First-principles data

Compound	Symmetry	Case	Theory	Remark	Result	observed
MgCd2HgTe4	Pm, No. 6	ε_[010] = -2.25%, uniaxial	PBEsol	-	distance from mercury to the furthest atom in its first coordination sphere 2.823 Å; mean lateral strain ε_lat 0.770 %	-
o-hafnium oxide	Pca2_1, No. 29	pressure: 10 GPa	r2SCAN	-	distance from oxygen to the furthest atom in its first coordination sphere 2.185 Å; volume change -3.905 %	-
In3GaTeSe3	P3m1, No. 156	-	LAK	-	directionally averaged hole effective mass (harmonic mean) 0.405 m0	-
ScCu2GaO4	P312, No. 149	-	PBEsol	-	average volume per atom 11.8 Å^3/atom	-
ordered AlSe0.625S0.375	Pm, No. 6	(001) plane strained biaxially by +1.6%	PBE+D3(BJ)	-	distance from aluminum to the furthest atom in its first coordination sphere 2.567 Å; out-of-plane strain normal to (001) -0.835 %	-
ordered Hf0.25Zr0.75O2	I-42m, No. 121	+1.5% (110) biaxial strain, out-of-plane dimension fixed	PET-OMat-S (machine-learned potential)	-	strain energy E_s 5.339 meV per atom; average in-plane stress (tensile positive) 4.601 GPa	-
B2AsSb	P-4m2, No. 115	-	r2SCAN	without LO-TO splitting	highest Γ-point phonon frequency 680 cm⁻¹	-
SnBi2S2Te2	I-4m2	-	MACE-MPA-0 (machine-learned potential)	-	lowest zone-centre optic mode frequency (negative when imaginary) -176.3 cm⁻¹	-
Fe2CoPdB2	Cm, No. 8	-	PBEsol	-	electronic density of states near the Fermi level (within about 0.2 eV) 0.855 states/eV per atom; spin polarization near the Fermi level -43.76 %; maximum local spin moment 2.161 μB	-
HgF2	Fm-3m	-	PBEsol	-	calculated band gap E_g 0.79 eV	-
Sn2ZrTiO6	P4mm, No. 99	-	MACE-MPA-0 (machine-learned potential)	-	average volume per atom 15.0 Å^3/atom	-
CoRu2	Fm-3m	-	optB88-vdW	doubtful: it includes the strain energy of another functional's geometry	formation energy from the elements 0.73 eV atom⁻¹	-
TiNbRu4Al2	P4/mmm	-	r2SCAN	-	cell parameter a 4.316 Å; cell length c 6.108 Å; D_calc 8.741 g/cc; average distance from each atom to its closest neighbor 2.640 Å; shortest bond length from Al to its first coordination sphere 2.636 Å; distance from aluminum to the furthest atom in its first coordination sphere 2.652 Å	-
ordered InSb0.75P0.25	P-43m, No. 215	-	LDA	-	bulk modulus 51 GPa	-
B20 NiSi	P213	+3% uniaxial strain along [110]	PET-OMat-S (machine-learned potential)	-	strain energy E_s 3.152 meV per atom; axial stress under uniaxial loading (tensile positive) 2.741 GPa	-
MoSiC2	P3m1, No. 156	+4.5% (11-20) biaxial strain, out-of-plane dimension fixed	LDA	-	calculated band gap E_g 0.00 eV	-
La2YAl3O9	P4/mmm, No. 123	-	MACE-MPA-0 (machine-learned potential)	-	C44 138.3 GPa; isotropic Poisson ratio (VRH) 0.240; aggregate compressional wave velocity V_P 7.726 km s⁻¹; shear sound speed (polycrystalline) 4.520 km s⁻¹; Debye temperature from elastic constants 674.5 K	-
RbMnTe2	I-4m2, No. 119	(001) plane strained biaxially by +1.5%	PBEsol	-	cell parameter a 4.384 Å; cell length c 13.79 Å; D_calc 4.958 g/cc; average distance from each atom to its closest neighbor 2.877 Å; shortest bond length from Te to its first coordination sphere 2.596 Å; distance from tellurium to the furthest atom in its first coordination sphere 2.596 Å	unstrained RbMnTe2 (I-4m2): a = 4.539, c = 15.055 Å (single crystal, single-crystal X-ray diffraction)
Pt3CoGeSi3	Pm, No. 6	pressure: 16 GPa	PBE	-	electronic density of states near the Fermi level (within about 0.2 eV) 0.262 states/eV per atom	-
ordered Si0.5Sn0.5	R-3m, No. 166	-	vdW-DF-cx	-	electronic density of states near the Fermi level (within about 0.2 eV) 0.267 states/eV per atom; mean Fermi velocity ⟨v_F⟩ 4.464 10⁵ m/s	-
27R-silicon carbide	R3m, No. 160	ε_[1-100] = +0.75%, uniaxial	PET-OMAD-S (machine-learned potential)	-	strain energy E_s 0.767 meV per atom; axial stress under uniaxial loading (tensile positive) 3.231 GPa	-
ordered W0.5Mo0.5O3	-	free-standing 2D crystal	r2SCAN	doubtful	VBM depth below vacuum 9.10 eV	-
Gd4Ni2Sn5	C2/m	-	PBE+U	-	maximum local spin moment 6.950 μB	-
BaSrHfZrO6	P4/nmm	-	HSEsol	-	calculated band gap E_g 4.87 eV	-